Calculated properties

Formula & Symmetry & System & observed & Functional & Result \\
\hline
ordered Mg$_{0.5}$Zn$_{0.5}$PbSe$_2$ & No. 82 & - & - & PET-OMat-S (machine-learned potential) & lowest zone-centre optic mode frequency (negative when imaginary) 37.32 cm⁻¹ \\
413 MAX phase Ti$_4$AlN$_3$ & - & (0001) plane strained biaxially by -2.4% & unstrained Ti4AlN3 (P63/mmc): volume = 11.33 Å³/atom (diffraction) & DFT-PBEsol & volume per atom 11 Å³/atom \\